Compound, Symmetry, Case, Method, Remark, Result, observed
CaF2, Fm-3m, -, GGA-PBEsol, -, average volume per atom 13.2 Å³ per atom, "volume = 13.59 Å³/atom (298 K, diffraction)"
LiGaVS4, Imma, -, GGA-PBE, -, total magnetic moment per atom 0.14 μB/atom, -
LaIrP, I41md, "(110) surface, 5.8 Å film", GGA-PBE, doubtful: it includes the strain energy of another functional's geometry, surface energy per unit area 1.03 J m-2, -
LaYO3, P3m1, "zirconium substitutional on yttrium (Zr_Y), 1 of 6 replaced", GGA-PBEsol, -, ΔE_sub 2.06 eV, -
rock salt PbSe, -, "(001) face, 9.3 Å thin film", GGA-PBEsol, -, average nearest-neighbor distance 2.958 angstrom; slab thickness d between the centres of the outermost atoms 5.982 angstrom; smallest interatomic separation 2.925 angstrom, -
Hf2ZrWO8, P-4m2, -, GGA-PBEsol, -, E_form -2.98 eV per atom, -
Al2AsSb, P3m1, -, DFT-LDA, -, computed widest gap in the density of states around E_F 0.387 eV; computed energy of the lowest unoccupied state relative to the highest occupied state 0.387 eV, -
MgAlB4, Immm, "neutral magnesium monovacancy (V_Mg), supercell of 24 atoms", DFT-LDA, -, density of states within about 0.4 eV of the Fermi energy 0.201 states/eV per atom, -
stishovite (SiO2), -, "(100) face, 12.6 Å thin film", SevenNet-0 (machine-learned potential), -, surface energy per unit area 1.05 J m-2, "SiO2 (amorphous): mean surface energy = 0.259 J/m² (296 K, heat of solution)"
Ti2MoSi6, C222, "(001) face, 12.9 Å thin film", DFT-LDA, doubtful: it includes the strain energy of another functional's geometry, surface energy per unit area 2.30 J m-2, -
Cs2LiIrC6N6, Fm-3m, "neutral Cs vacancy, 32-atom cell", GGA-PBEsol, -, "avg. 1NN radial relaxation around the defect (+ outward, − inward) 0.031 angstrom; largest displacement of a host atom 0.101 angstrom", -
Zr5SiSb3, P63/mcm, "tin substitutional on antimony (Sn_Sb), dopant: Sn, 16.7%", DFT-LDA, -, density of states within about 0.4 eV of the Fermi energy 0.440 states/eV per atom, -
B2 LaZn, -, "(110) face, 5.3 Å thin film", GGA-PBE, -, surface energy per unit area 0.82 J m-2, -
ordered Zr0.5Ti0.5N, P-6m2, "(11-20) face, 9.1 Å thin film", r2SCAN meta-GGA, -, average nearest-neighbor distance 2.088 angstrom; slab thickness d between the centres of the outermost atoms 7.762 angstrom; smallest interatomic separation 1.965 angstrom, -
FeCo3, P-6m2, "(11-20) face, 7.4 Å thin film", GGA-PBEsol, -, surface energy per unit area 2.75 J m-2, -
CsCNS, Pnma, "(100) face, 12.3 Å thin film", GGA-PBEsol, -, computed lowest direct band-gap energy E_dir 4.207 eV, -
Al4PAs2Sb, Pm, "Te substituting for Sb, 1 in 4", LAK, doubtful: it includes the strain energy of another functional's geometry, ΔE_sub 0.80 eV, -
ordered Sc0.5Al0.5N, P4/mmm, -, HSE06 hybrid DFT, -, computed widest gap in the density of states around E_F 1.813 eV; computed energy of the lowest unoccupied state relative to the highest occupied state 1.813 eV, -
ZnHfO3, R3c, -, MACE-MPA-0+D3(BJ) (machine-learned potential), -, elastic tensor component C44 78.12 GPa; ν_VRH 0.243; longitudinal acoustic velocity (polycrystalline average) 5.289 km s⁻¹; isotropic aggregate V_S 3.083 km s⁻¹; elastic-constant Debye temperature T_D 448.3 K, -
YTaW4, F-43m, "zirconium substitutional on tantalum (Zr_Ta), 1 of 4 replaced", revTPSS, -, density of states within about 0.4 eV of the Fermi energy 0.534 states/eV per atom, -
ζ-Fe2N-type W2C, -, "(001) face, 7.8 Å thin film", GGA-PBEsol, -, average nearest-neighbor distance 2.075 angstrom; slab thickness d between the centres of the outermost atoms 6.351 angstrom; smallest interatomic separation 2.058 angstrom, -
GaS, -, "arsenic substitutional on sulfur (As_S) in a sheet, 5.56% As-doped, at an in-plane biaxial strain of +1.2%", AM05, -, net spin magnetic moment per cell 0.999 μ_B; maximum atom-resolved spin moment 0.401 μ_B, -
In, -, "(001) film, about 11 Å thick, with Ag for the outermost In", GGA-PBE, -, density of states within about 0.2 eV of the Fermi energy 0.460 states/eV per atom, -
Ga4B2P5Sb, P3m1, -, GGA-PBEsol, -, density of states within about 0.4 eV of the Fermi energy 0.106 states/eV per atom, -